[DFT (PBEsol)] tetragonal rutile SnO2, (100) biaxial strain, ε = +3%: cell volume per atom = 12.4 Å³/atom [experiment: unstrained SnO2 (P42/mnm): volume 11.97 Å³/atom (diffraction)]